Computed values

According to hybrid DFT (HSE06), LaFe2Si (R-3m) has a calculated energy gap of 0.00 eV.
At the PET-OMAD-S (machine-learned potential) level, Hf2V3Pt (R-3m) (uniaxially strained by +1.5% along [0001], zero transverse strain) shows a lowest optical-branch frequency at the BZ center (negative for an imaginary mode) of 103.3 cm^-1.
According to PET-OMAD-S (machine-learned potential), hexagonal CdS has an atomic volume of 24.8 Å^3/atom. In the lab, CdS (P63mc) shows a volume of 25.12 Å³/atom (diffraction).
At the MACE-MPA-0 (machine-learned potential) level, CaZn4O5 (I4/mmm) shows a compression modulus of 140 GPa.
At the HISS level, Sc2ZrTiIn2 (P-3m1) shows a DOS near E_F (about ±0.4 eV) of 0.337 states/eV per atom, a spin polarisation near the Fermi level of 5.08 % and a maximum local spin moment of 2.006 μ_B.
According to HSE06+D3(BJ), ordered GaI1.5Br0.5 (C2) has an electron effective mass of 0.33 mₑ.
According to DFT-PBEsol, SrBi2Sc2O7 (R32) has an atomic volume of 18.5 Å^3/atom.
According to SOGGA11, Ga7PSb6 (I-4m2) (remark: doubtful: the gap is so narrow that the bands may be crossed or inverted) has a calculated energy gap of 0.07 eV.
At the PET-OMat-S (machine-learned potential) level, Pd5Au (P4/mmm) shows a lowest optical-branch frequency at the BZ center (negative for an imaginary mode) of 55.74 cm^-1.
According to HSE06+D3(BJ), GaSnSe3 (P-31m) has a calculated direct band gap of 1.101 eV.
According to DFT-PBEsol, RbK4AgSb2 (R-3m) has an atomic volume of 36.9 Å^3/atom.
According to DFT (r2SCAN), scheelite-type ScVO4 (I41/a) (+1% biaxial strain in the (110) plane) has a lattice parameter c of 10.73 Å, a mass density of 4.217 g cm⁻³, a ⟨d_NN⟩ of 1.802 Å, a shortest center-to-vertex distance in the V coordination polyhedron of 1.718 Å, a maximum first-shell bond length around vanadium of 1.738 Å and a (110) out-of-plane strain of -1.204 %. When unstrained ScVO4 (I41/amd) is measured, the density is 3600 kg/m³.
According to DFT-PBEsol, Zn2InAl3O8 (R-3m) (remark: without LO-TO splitting) has an ω_max(Γ) of 690 cm^-1.
At the DFT (r2SCAN) level, Zr5Si (R32) (with the lattice vectors of Ti5Si) shows a ⟨d_NN⟩ of 2.716 Å and a Zr-site bond distance averaged over the first neighbor shell of 2.813 Å.
At the optB88-vdW level, Cr3WSb8 (P422) (-3.6% biaxial strain in (110), no Poisson relaxation) shows a total magnetic moment per atom of 0.60 μ_B/atom.
At the DFT (r2SCAN) level, CdCN2 (R-3m) shows an atomic volume of 13.3 Å^3/atom. Experiment gives it a volume of 13.10 Å³/atom (diffraction).
At the MACE-MPA-0+D3(BJ) (machine-learned potential) level, ordered InAs0.25P0.25Sb0.5 (I-4) (uniaxial strain ε = +1% along [001]) (remark: without LO-TO splitting) shows an ω_max(Γ) of 310 cm^-1.
At the DFT-PBEsol level, Ti5MoN6 (P-62m) (remark: without LO-TO splitting) shows an ω_max(Γ) of 645 cm^-1.
At the DFT-PBEsol level, tetragonal Cu2HgI4 (uniaxial strain ε = +1.5% along [001]) shows a lowest optical-branch frequency at the BZ center (negative for an imaginary mode) of 38.40 cm^-1.
At the DFT-PBEsol level, CoMoN2 (P6_3mc) shows a DOS near E_F (about ±0.2 eV) of 0.623 states/eV per atom, a spin polarisation near the Fermi level of -40.67 %, a shear modulus (VRH average) of 121.5 GPa, a Young's modulus E in the Hill approximation of 321.1 GPa, a second-order elastic constant C11 of 489.1 GPa and a second-order elastic constant C12 of 180.3 GPa.
At the PET-OMAD-S (machine-learned potential) level, BaZnBiBr (R-3m) shows a shear modulus (VRH average) of 10.07 GPa, a Young's modulus E in the Hill approximation of 26.77 GPa, a second-order elastic constant C11 of 52.09 GPa, a second-order elastic constant C12 of 21.80 GPa, a second-order elastic constant C13 of 22.03 GPa and a second-order elastic constant C33 of 23.43 GPa.
According to DFT (r2SCAN), Hf5Ga2C3 (R-3m) has a lowest optical-branch frequency at the BZ center (negative for an imaginary mode) of 48.66 cm^-1.
According to MACE-MPA-0 (machine-learned potential), SrErAu2Ga2 (P-3m1) (remark: without LO-TO splitting) has an ω_max(Γ) of 161 cm^-1.
At the hybrid DFT (HSE06) level, WTiSi3C5 (P3m1) (uniaxial strain ε = -2.4% along [11-20]) shows a calculated energy gap of 0.00 eV.